ZnV2C MAX phase
functional: r2SCAN meta-GGA
heat of formation: -0.43 eV/atom

BaMoO4 (P-6)
functional: r2SCAN meta-GGA
remark: without LO-TO splitting
top zone-centre optical mode: 862 1/cm
expt.: BaMoO4 (I41/a): highest zone-centre phonon 892 cm⁻¹ (spontaneous Raman)